DFT results

DFT (r2SCAN) run on trigonal silver dicyanamide (P3121), uniaxial strain ∥ [1-100]: +1% (remark: doubtful: two programs disagree under PBEsol) finished: lattice parameter a = 3.553 Å [experimental value: unstrained AgC2N3 (P3121): a = 3.599, c = 22.859 Å (single crystal, 293 K, single-crystal X-ray diffraction)]